First-principles data

crystal, space group, system, theory, remark, volume [Å3/atom], observed
wurtzite cadmium(II) telluride, #186, -, DFT-LDA, -, 33.6, CdTe (F-43m): volume 34.01 Å³/atom (diffraction)
ZnC2Se2, #7, -1.2% biaxial strain parallel to (010), PET-MAD-S 1.6 (machine-learned potential), -, 15.5, -
Ti7C2N5, #12, "52% unlike-species pairs, C2/m ordering", GFN1-xTB (tight binding), -, 9.4, -
AuH, #186, -, DFT (PBE), -, 13.3, -
TaSi2C3, #156, +0.5% biaxial strain parallel to (11-20), DFT (PBE), -, 11.9, -
ordered Ge0.2Si0.8C, #119, -, DFT (PBEsol), -, 10.6, -
Heusler LiPd2Ge, -, -, DFT (r2SCAN), -, 13.7, -
Al3P2As, #119, -, DFT (r2SCAN), -, 21.2, -
Sr4RhTaO8, #12, -, DFT (PBEsol), -, 13.9, -
D022 tantalum trialuminide, #139, uniaxial strain ε = -2% along [110], DFT-LDA, -, 14.9, "unstrained TaAl3 (I4/mmm): volume 15.75 Å³/atom (293 K, diffraction)"
Ge2SiC, P-6m2, at 2 GPa, GFN1-xTB (tight binding), doubtful: it relaxed to a cell whose proportions differ from the given one's by over 8%, 21.4, -
Cs2PbGeBr6, #225, -, PET-OMat-S+D3(BJ) (machine-learned potential), -, 37.6, -